F6 Ga1 La1 (R-3, #148); MGGAC (remark: doubtful); harmonic mean of the directional hole effective masses 7.933 m_e
Cr1 Nb1 O6 Sr2 (C2/m, #12), ε_[010] = +1%, uniaxial; r2SCAN meta-GGA (remark: not the ground state; without LO-TO splitting); highest phonon wavenumber at q = 0 (without LO–TO splitting) 824 cm⁻¹
B19 MoIr (Pmma), +2% biaxial strain in the (001) plane, other dimensions held; HSE06 hybrid DFT; computed E_gap 0.00 eV [experimental value: unstrained MoIr (Pmma): band gap = 0 eV (a metal, no gap)]
C49-TiSi2; r2SCAN meta-GGA; ρ_calc 4.066 g/cc; ⟨dNN⟩ 2.489 angstrom; a-axis lattice constant 3.528 angstrom; unit cell dimension b 13.51 angstrom; lattice parameter c 3.565 angstrom; average distance from the Ti site to its 10 nearest neighbors 2.658 angstrom [experimental value: density = 3.9 g/cm³ (C49); TiSi2 (Cmcm): a = 3.55, b = 13.49, c = 3.55 Å (film, X-ray diffraction, on the paper's own axes)]
Ca1 Cs2 S2 (Ibam, #72); r2SCAN meta-GGA; atomic volume 38.1 A^3/atom
Ag3 Al4 Ni1 (P4/mmm, #123); TM; DOS near EF (about ±0.2 eV) 0.306 states/eV per atom
InAl3N4 (Pm), -2% biaxial strain in the (010) plane; GGA-PBEsol; strain energy 10.57 meV atom⁻¹; mean in-plane stress σ∥ (positive = tensile) -7.204 GPa
zinc-blende MgSe; r²SCAN+D3(BJ); atomic volume 25.9 A^3/atom
C1 N1 Pt2 Zr4 (P-3m1, #164); r2SCAN meta-GGA; DOS near EF (about ±0.2 eV) 0.664 states/eV per atom
Ge1 Hg1 Li2 S2 Te2 (Fmm2, #42); MACE-MPA-0 (machine-learned potential) (remark: without LO-TO splitting); highest phonon wavenumber at q = 0 (without LO–TO splitting) 359 cm⁻¹
Hg1 Sc2 Se4 (P-42m, #111), lattice fixed to that of HgGa2Se4; r2SCAN meta-GGA; softest optical mode frequency at q = 0 (negative if unstable) 22.72 cm⁻¹
Ba2 Nb1 O6 Zr1 (Fm-3m, #225), at p = 2 GPa; LDA (VWN); DOS near EF (about ±0.2 eV) 0.208 states/eV per atom